DFT results

[MACE-MPA-0 (machine-learned potential)] Mg3AsP (No. 164), 2 + 2 superlattice: cell volume per atom = 21 A^3/atom
[GGA-PBEsol] Ti2AlN (P63/mmc): cell volume per atom = 13 A^3/atom
[PET-OMat-S (machine-learned potential)] Zr2AlAsTe2 (P-4m2) (remark: doubtful: it relaxed to a cell whose proportions differ from the given one's by over 8%): cell volume per atom = 22 A^3/atom
[MS2] Pd (Fm-3m): cell volume per atom = 15 A^3/atom; vs observed: volume 14.71 Å³/atom (diffraction)
[GGA-PBEsol] MoB2 (No. 194): cell volume per atom = 9 A^3/atom; vs observed: MoB2 (P6/mmm): volume 8.27 Å³/atom (diffraction)
[LDA] rock-salt ZrN (Fm-3m): cell volume per atom = 12 A^3/atom; vs observed: volume 11.99 Å³/atom (diffraction)
[EAM (force field)] α-Ti: cell volume per atom = 18 A^3/atom; vs observed: volume 17.64 Å³/atom (diffraction)
[SevenNet-l3i5 (machine-learned potential)] ordered Ta0.5Nb0.5C (No. 187): cell volume per atom = 12 A^3/atom
[RPBE] WMoCo3Ni3 (No. 156), 2 + 2 superlattice: cell volume per atom = 12 A^3/atom
[GGA-PBEsol] A15 V3Si: cell volume per atom = 13 A^3/atom; vs observed: volume 13.03 Å³/atom (diffraction)
[AM05] CoNiTe4 (No. 164), 2 + 2 superlattice: cell volume per atom = 22 A^3/atom
[SevenNet-l3i5+D3(BJ) (machine-learned potential)] HfZrSn2O8 (C222): cell volume per atom = 14 A^3/atom
[SevenNet-0 (machine-learned potential)] Ag2InGaSe4 (No. 17), 2 + 2 superlattice: cell volume per atom = 27 A^3/atom
[GGA-PBE] AlVO4 (No. 186): cell volume per atom = 21 A^3/atom
[GFN1-xTB (tight binding)] ordered Sn0.125Ge0.125Si0.75 (No. 156), 2 + 2 superlattice: cell volume per atom = 23 A^3/atom
[PET-OMat-S (machine-learned potential)] Ni4SbPAs2 (No. 25), 2 + 2 superlattice: cell volume per atom = 15 A^3/atom
[AM05] PtPdSe4 (P2/m): cell volume per atom = 21 A^3/atom
[r²SCAN] ordered Hf0.5Zr0.5H2 (No. 166): cell volume per atom = 9 A^3/atom
[GGA-PBE] ZrWGe2Si2 (No. 38): cell volume per atom = 16 A^3/atom
[PET-MAD-S 1.6 (machine-learned potential)] GeNbCSn (P3m1) (remark: doubtful: it relaxed to a cell whose proportions differ from the given one's by over 8%): cell volume per atom = 19 A^3/atom
[PET-MAD-S 1.6 (machine-learned potential)] HfZrW2C2 (No. 156), 1 + 1 superlattice: cell volume per atom = 14 A^3/atom
[SevenNet-0 (machine-learned potential)] ZrScRu6C2 (No. 123), 2 + 2 superlattice: cell volume per atom = 14 A^3/atom
[LAK] AlB2-type TaB2 (No. 191): cell volume per atom = 9 A^3/atom; vs observed: volume 8.81 Å³/atom (diffraction)
[LDA] WMoSe2S2 (No. 187), 2 + 2 superlattice: cell volume per atom = 18 A^3/atom